Calculated properties

With HSE06+D3(BJ)-ATM, we obtain for ordered Hf₀.₅Zr₀.₅SnS₄ (Pm, monoclinic) a computed band gap of 1.6 eV.
Calculations on TaMoCo₆ (P4/mmm, tetragonal) (under 2.5 GPa) with PET-OMat-S (machine-learned potential) yield a cell volume per atom of 12 Å^3/atom.
Calculations on alpha-sodium azide (under 4.5 GPa) with DFT-PBEsol (remark: without LO-TO splitting) yield a highest Γ-point phonon frequency of 2287 cm-1.
Calculations on PtPd₂ (I4/mmm, tetragonal) (in the unit cell of PtNi₂) with MACE-MPA-0 (machine-learned potential) yield a lowest optical phonon frequency at Γ (imaginary shown as negative) of 177.3 cm-1.
With PET-OMAD-S (machine-learned potential), we obtain for HfZr₄CN₄ (R3̄m, rhombohedral) a cell volume per atom of 12 Å^3/atom.
Calculations on ordered HfS₁.₅Se₀.₅ (P3m1, trigonal) with DFT (LDA) yield an E_f of -1.7 eV per atom.
Calculations on InBNP (P3m1, trigonal) with PET-OMat-S (machine-learned potential) (remark: doubtful: it includes the strain energy of another functional's geometry) yield an E_f of 0.2 eV per atom.
Calculations on Ba₂HgB₂O₆ (R3̄m, rhombohedral) with DFT-r2SCAN yield an E_f of -2.5 eV per atom.
Calculations on half-Heusler LiInSn with DFT (LDA) (remark: doubtful) yield an electronic DOS in a window of about ±0.2 eV centered on the Fermi energy of 0.070 states/eV per atom.
Calculations on ReMo₃S₈ (P6̄m2, hexagonal) with PBE+D3(BJ) yield a volumetric mass density of 5.905 g/cm^3, an average nearest-neighbor distance of 2.399 Å, an a-axis lattice constant of 3.145 Å, a c of 23.99 Å and a mean bond length between the Re site and its 6 nearest neighbours of 2.396 Å.
Calculations on HfSnS₄ (P3̄m1, trigonal) (under 0.5 GPa) with PBE+D3(BJ) yield a lowest optical phonon frequency at Γ (imaginary shown as negative) of 27.17 cm-1, an average ε_∞ of 8.458 and a static refractive index n(0) averaged over directions of 2.908.
With DFT (LDA), we obtain for ordered Ta₀.₂₅Nb₀.₇₅As₀.₅P₀.₅ (Cm, monoclinic) a computed band gap of 0.0 eV.
With DFT-PBEsol, we obtain for Ti₃VO₈ (C2/m, monoclinic) (biaxial ε_∥ = -0.75%, (100) plane) a magnetization M of 0.1 Bohr magnetons per atom.
With DFT-PBE, we obtain for NaSn3 (Pm-3m) (-2.4% uniaxial strain along [001]) an electronic DOS in a window of about ±0.2 eV centered on the Fermi energy of 0.430 states/eV per atom.
Calculations on Mg₄AlSb (R3̄m, rhombohedral) with DFT-r2SCAN (remark: doubtful) yield an electronic DOS in a window of about ±0.2 eV centered on the Fermi energy of 0.195 states/eV per atom.
Calculations on ScInAl₂As₄ (P3m1, trigonal) ((0001) biaxial strain, ε_∥ = +1.5%, ε_⊥ = 0) with PET-OMAD-S (machine-learned potential) yield a ΔE vs. the undeformed cell of 4.651 meV/atom and an average in-plane normal stress (+ tensile, − compressive) of 1.909 GPa.
With HSE06@PBE, we obtain for NbSbO₅ (Cc, monoclinic) (biaxial ε_∥ = -1.6%, (001) plane) a computed band gap of 3.9 eV.
Calculations on Ba₂TiTaO₆ (P4/mmm, tetragonal) (in the unit cell of Pb₂TiTaO₆) with DFT-r2SCAN yield an average nearest-neighbor distance of 2.151 Å and a mean bond length between the Ba site and its 12 nearest neighbours of 2.835 Å.
Calculations on chalcopyrite silver gallium selenide (biaxial ε_∥ = +4.5%, (001) plane) with DFT-PBEsol yield a cell volume per atom of 25 Å^3/atom. When unstrained AgGaSe2 (I-42d) is measured, the volume is 24.42 Å³/atom (diffraction).
With DFT-r2SCAN, we obtain for SrSnTi₂O₆ (Amm2, orthorhombic) a volumetric mass density of 5.350 g/cm^3, an average nearest-neighbor distance of 1.969 Å, an a-axis lattice constant of 7.763 Å, a b of 5.574 Å and a c of 5.710 Å.
Calculations on HfReS₃Se (P3m1, trigonal) with rev-vdW-DF2 yield an electronic DOS in a window of about ±0.2 eV centered on the Fermi energy of 0.457 states/eV per atom.
With HSEsol, we obtain for TiMn3O6 (R3) a magnetization M of 0.3 Bohr magnetons per atom.
With SevenNet-l3i5 (machine-learned potential), we obtain for Cr₃NiAs₄ (P3̄m1, trigonal) a compression modulus of 108 GPa.
With DFT-PBEsol, we obtain for Li₄TiCO₆ (C2, monoclinic) (biaxial ε_∥ = -3%, (001) plane) a computed minimum direct band gap of 4.387 eV.
Calculations on LiCuS (P63/mmc) (+3% biaxial strain in the (0001) plane) with DFT-r2SCAN yield a computed band gap of 1.1 eV. When LiCuS (phase not stated) is measured, the optical gap is 2.5 eV (forbidden direct transition assumed, sputtered film, optical transmission and reflection).
With DFT-PBE, we obtain for ZrNbO₄ (P4/mmm, tetragonal) a cell volume per atom of 11 Å^3/atom.
With DFT-PBEsol, we obtain for MnZnTe2 (P-4m2) (remark: not the ground state) an E_f of -0.1 eV per atom.
With PET-MAD-S 1.6 (machine-learned potential), we obtain for CoNi₃Si₈ (Pmmm, orthorhombic) (biaxial ε_∥ = -2%, (001) plane) a ΔE vs. the undeformed cell of 10.85 meV/atom and an average in-plane normal stress (+ tensile, − compressive) of -7.053 GPa.
With SevenNet-l3i5 (machine-learned potential), we obtain for MgTaInC (P-6m2) a cell volume per atom of 17 Å^3/atom.
Calculations on strontium titanate (SrTiO₃) (R3m, rhombohedral) with DFT-PBEsol yield a computed band gap of 1.9 eV. Measurements on SrTiO3 (perovskite, Pm-3m) find a band gap of 3.3 eV.
With DFT-PBEsol, we obtain for ordered In₀.₂Ga₀.₈As₀.₄Sb₀.₆ (R3m, rhombohedral) a computed band gap of 0.0 eV.
With DFT-PBE, we obtain for ordered Sn₀.₁₈₇₅Si₀.₃₁₂₅Ge₀.₅ (Cm, monoclinic) (Cm atomic arrangement with 54% mixed pairs) a cell volume per atom of 25 Å^3/atom.